According to r²SCAN, Ti2W7 (P-3m1) has an average volume per atom of 16 Å3/atom. According to HSE06, Ba3Mg2Cu2Bi4 (P-3m1, #164) (biaxially strained by +2% in the (0001) plane, cell otherwise fixed) has a computed band gap of 0.4 eV. According to MACE-MPA-0 (machine-learned potential), FePbSi (Ima2, #46) (remark: not the ground state; without LO-TO splitting) has a top zone-centre optical mode of 196 1/cm. At the LDA level, V2Cr3Ru (R-3m) shows a density of states within about 0.2 eV of the Fermi energy of 1.660 states/eV per atom and a maximum site-projected spin moment of 0.001 μB. According to r²SCAN, BiNbO4 (Cmc21, #36) ([100] axis strained uniaxially by -2%) has a directional harmonic mean hole mass ⟨1/m_h*⟩⁻¹ of 1.616 m_e, an E_strained − E_unstrained of 4.981 meV per atom and a σ_uniaxial (tensile > 0) of -5.553 GPa. At the r²SCAN level, Sr2Mn2OSe2F2 (I4/mmm, #139) (ferromagnetic (101) planes stacked antiferromagnetically) shows an average volume per atom of 18 Å3/atom. At the PET-OMat-S (machine-learned potential) level, CuBeSe2 (I-42d, #122) (remark: without LO-TO splitting) shows a top zone-centre optical mode of 461 1/cm. According to r²SCAN, ordered Mg0.25Cd0.5Hg0.25Te (P3m1, #156) (P3m1 ordered phase, 30% dissimilar pairs) has a ΔE_f of -0.6 eV per atom. At the LDA level, TaNiPt (C2/m) (at 6 GPa) (remark: doubtful: the average over energy may be far from the value at the Fermi level itself, and can even change the other way) shows a density of states within about 0.4 eV of the Fermi energy of 0.491 states/eV per atom. According to HSE06, ordered In2Se0.5S0.5 (Amm2, #38) has a computed band gap of 0.0 eV. According to r²SCAN, rock-salt HfN has an average volume per atom of 11 Å3/atom. Measurements on HfN (Fm-3m) find a volume of 11.53 Å³/atom (diffraction). According to SevenNet-l3i5 (machine-learned potential), Ba2LaSbO6 (Fm-3m, #225) has an average volume per atom of 17 Å3/atom. According to r²SCAN, Nb3WFe2 (P4/mmm) (spins alternating (110) planes) has a ρ of 10.32 g/cm3 and a mean nearest-neighbour (NN) spacing of 2.703 Å. At the PET-OMat-S (machine-learned potential) level, TiNi2Si3 (R3m, #160) shows a G_H of 69.39 GPa, a Young's modulus (Voigt–Reuss–Hill average) of 180.1 GPa, an elastic constant C11 of 253.2 GPa, an elastic constant C12 of 102.6 GPa, an elastic constant C13 of 93.88 GPa and an elastic constant C33 of 248.5 GPa. At the MACE-MPA-0 (machine-learned potential) level, Ni5AgIn9 (P31m, #157) (biaxial ε_∥ = +2%, (0001) plane) shows an average volume per atom of 20 Å3/atom. According to PBEsol, CsBH2F2 (P-4m2, #115) (Pmm2 ordered phase, 0% dissimilar pairs) has a ΔE_f of -1.7 eV per atom. At the HSE06 level, Fr4MgP2 (R-3m, #166) shows a CBM effective mass of 0.21 m_e. At the r²SCAN level, BaBi2HfO6 (R3, #146) shows an average volume per atom of 16 Å3/atom. At the HSE06 level, UFeS3 (Cmcm) (+2.4% uniaxial strain along [001], other dimensions held) (remark: doubtful: the cell isn't fully relaxed) shows a maximum site-projected spin moment of 3.552 μB, an E_strained − E_unstrained of 6.514 meV per atom and a σ_uniaxial (tensile > 0) of 3.945 GPa. At the PBEsol level, Hf8Si (I4/mmm) shows an average volume per atom of 20 Å3/atom. At the r2SCAN+D3(BJ) level, ZrSnPt3Se10 (P3m1, #156) (biaxial ε_∥ = +1.6%, (0001) plane) shows an out-of-plane strain ε_⊥ for the (0001) orientation of -2.093 %. According to PBEsol, Y8AsPS4 (Amm2, #38) has an average volume per atom of 22 Å3/atom. According to HSE12, K2NaYb3S6 (C2/m, #12) (remark: doubtful: a missing or small moment may come from starting with too little spin, or none) has a density of states within about 0.4 eV of the Fermi energy of 0.485 states/eV per atom. According to WC, Sr2ZnO3 (P-3m1, #164) (remark: doubtful) has a directional harmonic mean hole mass ⟨1/m_h*⟩⁻¹ of 1.290 m_e.